Calculations on the (11-20) surface of LiGaTe2 (R3m) (11.0 Å film) with r2SCAN yield an electron affinity (EA) of 4.5 eV.
With HSE06, we obtain for the (001) surface of alpha-MgH2 (P42/mnm) (4.5 Å film) an electron affinity (EA) of 1.6 eV.
With vdW-DF-C09, we obtain for aluminum antimonide (110) (10.9 Å film) an electron affinity (EA) of 4.2 eV. As measured, the (110) surface of AlSb (F-43m) has an electron affinity of 3.6 eV ((110) face, photoelectric threshold minus the band gap).
With r2SCAN, we obtain for SnSi5 (010) (Imm2) (11.9 Å film, hydrogen-capped) an electron affinity (EA) of 3.6 eV.
Calculations on ordered In0.25Ga0.75P (11-20) (P3m1) (7.9 Å film) with HSE06@PBE yield an electron affinity (EA) of 3.5 eV.
With HSE06@PBE, we obtain for the (10-10) surface of wurtzite GaP (P63mc) (6.7 Å film) an electron affinity (EA) of 3.5 eV. When GaP (cubic, F-43m) is measured, the electron affinity is 4 eV.
With LDA, we obtain for a 2D slab of SbGaSe2Te (R3m) (1 layer) (remark: doubtful) an electron affinity (EA) of 4.6 eV.
With r²SCAN+rVV10, we obtain for ordered Mg0.8Cd0.2S (100) (I-4m2) (4.0 Å film) an electron affinity (EA) of 3.1 eV.
With r²SCAN+D3(BJ), we obtain for a sheet of MoSSe (Cm) (2 layers) (remark: doubtful) an electron affinity (EA) of 4.0 eV.
Calculations on a 2D slab of cadmium bromide with r2SCAN yield an electron affinity (EA) of 3.7 eV.
With revPBE, we obtain for Rb4PtPdC4 (11-20) (P-3m1) (8.0 Å film) an electron affinity (EA) of 1.0 eV.
With PBE, we obtain for zinc blende boron phosphide (110) (F-43m) (14.4 Å film) an electron affinity (EA) of 4.9 eV.
Calculations on BaZnPF (100) (P4/nmm) (6.3 Å film) with HSE06@PBE yield an electron affinity (EA) of 2.7 eV.
Calculations on zinc blende Si0.5Sn0.5 (110) (12.7 Å film, hydrogen-capped) with PBE yield an electron affinity (EA) of 3.5 eV.
With PBE, we obtain for the (010) surface of Ge2BiSbTe5 (Cm) (12.3 Å film) an electron affinity (EA) of 4.0 eV.
With r2SCAN, we obtain for Sn2Si3C2Ge3 (010) (Cm) (3.8 Å film) an electron affinity (EA) of 4.0 eV.